DFT results

With r²SCAN, we obtain for GeSiO4 (space group Imm2) (remark: doubtful) a m$_h$* (harmonic average over directions) of 2.143 m₀. Calculations on AgCrHfS$_4$ (space group P2/m) (+1.6% [100] uniaxial strain) with r²SCAN yield a largest on-site spin moment of 2.761 Bohr magnetons. Calculations on hafnium lead carbide (space group P6$_3$/mmc) with PBE yield a ΔH$_f$ of -0.65 eV/atom. With PBEsol, we obtain for Sr$_2$HfTaO$_6$ (space group P4/mmm) a near-Fermi-level density of states (DOS, window half-width ≈ 0.2 eV) of 0.222 states/eV per atom, a Hill-averaged shear modulus G$_H$ of 85.82 GPa, a Young's modulus (Voigt–Reuss–Hill average) of 222.8 GPa, an elastic stiffness constant C$_{11}$ of 291.6 GPa, an elastic stiffness constant C$_{12}$ of 174.7 GPa and an elastic stiffness constant C$_{13}$ of 83.86 GPa. Calculations on a sheet of ZnS with PBE yield a calculated E$_g$^dir of 2.540 eV. With PBEsol, we obtain for La2ScGaO6 (space group Fm-3m) a ΔH$_f$ of -3.12 eV/atom. With optB88-vdW, we obtain for AuGaTe$_2$ (space group P3m1) ((0001)-plane biaxial strain: -1%) (remark: doubtful) an average Fermi velocity of 3.480 10⁵ m/s. Calculations on MgFeF$_4$ (space group Cmmm) with PBE yield a magnetization M of 0.67 μB per atom. With PBE, we obtain for LuB6 (space group Pm-3m) a volume of 9.7 Å3/atom. Calculations on L12 CuNi$_3$ (under 2 GPa pressure) with PBEsol yield a unit-cell parameter a of 3.475 angstrom, a ρ of 9.482 g/cc, a mean NN distance of 2.457 angstrom, a shortest Ni–neighbor distance in the first coordination shell of 2.457 angstrom, a maximum first-shell bond length around nickel of 2.457 angstrom and a ΔV/V$_0$ of -0.920 %. With r²SCAN, we obtain for tetragonal perovskite BTO ((110)-plane biaxial strain: +1.6%) an energy difference ΔE with respect to the unstrained lattice of 5.018 meV atom⁻¹ and an average in-plane stress (tensile positive) of 4.166 GPa. With PBE0@PBE, we obtain for ordered Sn$_{0.2}$Si$_{0.8}$C (space group P3m1) a calculated E$_g$^dir of 4.033 eV. Calculations on β-gallium(II) selenide ((0001)-plane biaxial strain: -0.8%) with PBE+D3(BJ) yield an out-of-plane strain ε$_⊥$ for the (0001) orientation of 0.415 %. Calculations on BiMn2VO7 (space group Cm) (+2% biaxial strain in the (001) plane) with PBE yield a maximum first-shell bond length around manganese of 2.134 angstrom and an out-of-plane strain ε$_⊥$ for the (001) orientation of -1.369 %. With PBE, we obtain for rock-salt scandium arsenide (space group Fm$\bar{3}$m) a near-Fermi-level density of states (DOS, window half-width ≈ 0.2 eV) of 0.134 states/eV per atom, a Hill-averaged shear modulus G$_H$ of 54.27 GPa, a Young's modulus (Voigt–Reuss–Hill average) of 134.4 GPa, an elastic stiffness constant C$_{11}$ of 192.3 GPa, an elastic stiffness constant C$_{12}$ of 32.20 GPa and an elastic stiffness constant C$_{44}$ of 41.64 GPa. With r²SCAN, we obtain for a sheet of VOBr a CBM depth below vacuum of 5.29 eV. With PBE, we obtain for Cd$_5$HgTe$_6$ (space group P3m1) an electron effective mass of 0.04 m₀. Calculations on ordered ZnSn$_{0.5}$Ge$_{0.5}$O$_3$ (space group R3) (+1.5% [0001] uniaxial strain) with PBEsol yield an average Poisson strain of -0.366 %. With r²SCAN, we obtain for Heusler FeCo$_2$In (space group Fm$\bar{3}$m) (under 3 GPa pressure) a magnetization M of 1.36 μB per atom. Calculations on Ba$_3$BPO$_7$ (space group P6$_3$mc) (-1.5% [0001] uniaxial strain) with r²SCAN yield a unit-cell parameter a of 5.540 angstrom, a cell parameter along the c axis of 14.48 angstrom, a ρ of 4.883 g/cc, a mean NN distance of 1.769 angstrom, a shortest O–neighbor distance in the first coordination shell of 1.392 angstrom and a maximum first-shell bond length around oxygen of 1.540 angstrom. In experiments on unstrained Ba3BPO7 (hexagonal, P63mc), the density is 4.883 g/cm³ (calculated from X-ray cell). In experiments on unstrained Ba3BPO7 (P63mc), a = 5.49, c = 14.755 Å. With PBEsol, we obtain for Pb4S3Se (space group I4/mmm) a ΔE vs. P4/mmm order of 0.460 meV atom⁻¹. With PBEsol, we obtain for wurtzite ZnTe (space group P63mc) a frequency of the lowest Γ-point optical mode (negative values denote imaginary frequencies) of 39.58 cm^-1. With PBE+D3(BJ), we obtain for NbSnS4 (space group P-6m2) a calculated band gap of 0.00 eV. With PBEsol, we obtain for Ba2LaAsO6 (space group Fm-3m) (remark: doubtful) a m$_h$* (harmonic average over directions) of 1.564 m₀. With LDA, we obtain for rutile stannic oxide (+1.5% [001] uniaxial strain) an energy difference ΔE with respect to the unstrained lattice of 2.604 meV atom⁻¹ and a uniaxial stress (tension positive) of 4.704 GPa. Calculations on MgMnGe (space group P4/nmm) (-2.25% uniaxial strain along [001]) with LAK yield a magnetization M of 1.10 μB per atom. With r²SCAN, we obtain for LiMnRhO4 (space group Imma) a magnetization M of 0.43 μB per atom. Calculations on TaNbO$_5$ (space group Pm) ((010)-plane biaxial strain: -1%) with PBE yield a volume of 13.8 Å3/atom. With PET-OMAD-S (machine-learned potential), we obtain for GaAl$_6$BN$_8$ (space group P$\bar{4}$2m) a volume of 9.9 Å3/atom. Calculations on ZnSnO$_2$ (space group P4mm) with MACE-MPA-0 (machine-learned potential) (remark: doubtful: it includes the strain energy of another functional's geometry) yield a ΔH$_f$ of -1.24 eV/atom. With PBEsol, we obtain for Ba$_4$BiSb (space group I4mm) ((001)-plane biaxial strain: -3%) a volume of 40.0 Å3/atom. With PBEsol, we obtain for GeSi$_3$C$_3$Sn (space group Cm) ((001)-plane biaxial strain: +1.5%) a near-Fermi-level density of states (DOS, window half-width ≈ 0.2 eV) of 0.120 states/eV per atom, an energy difference ΔE with respect to the unstrained lattice of 5.163 meV atom⁻¹ and an average in-plane stress (tensile positive) of 3.776 GPa.